Compound  Symmetry  System  experiment  Functional  Remark  Total magnetic moment per atom [μB/atom]
ordered Ta0.25Nb0.75Co2  P3m1  FM state  -  GGA-PBEsol  doubtful  0.19
Fe2Co3Pt3  P-4m2  -  -  GGA-PBE  -  1.48
MnFeNi6  P4/mmm  +3% uniaxial strain along [001]  -  GGA-PBEsol  -  1.22
MnNiLa2S6  Fm-3m  -  -  GGA-PBE  -  0.35
V4Cs2O9  P4_2/m  -  -  r²SCAN  -  0.27
iron diiodide (FeI2)  -  sheet, -2.4% in-plane biaxial strain  -  HSE03  -  1.33
CoRh  P3m1  -  -  GGA-PBEsol  -  0.85
MnFe2Al  I4/mmm  +1.5% biaxial strain in the (100) plane  unstrained MnFe2Al (Fm-3m): saturation moment per atom = 0.33 μB (spontaneous magnetisation)  r²SCAN  -  0.97
Hf2ZrCr2N5  R3m  +1.5% biaxial strain in the (0001) plane, other dimensions held  -  TPSS  -  0.48
VTaP2  P4/mmm  -  -  r²SCAN  not the ground state  0.55
NaFe2O3  P-3m1  -  -  r²SCAN  not the ground state  1.50
DyAl2  Fd-3m  -  saturation moment per atom = 3.21 μB (C15)  GGA-PBE  not the ground state  1.59